{"compound": "brookite TiO2", "space_group": "Pbca", "method": "PBEsol", "cell length a [angstrom]": 5.127, "length of lattice vector b [angstrom]": 9.172, "length of lattice vector c [angstrom]": 5.443, "ρ [g cm⁻³]": 4.145, "average nearest-neighbour interatomic distance [angstrom]": 1.879, "expt.": "a = 5.145, b = 9.184, c = 5.447 Å (diffraction, on the paper's own axes), density = 4.14 g/cm³ (brookite)"}
{"compound": "K2CuSb", "space_group": "#63", "system": "ε_biax = -1% in the (001) plane", "method": "r2SCAN", "cell length a [angstrom]": 10.44, "length of lattice vector b [angstrom]": 7.817, "length of lattice vector c [angstrom]": 6.301, "ρ [g cm⁻³]": 3.402, "average nearest-neighbour interatomic distance [angstrom]": 2.995, "min. Sb–1NN distance [angstrom]": 2.497}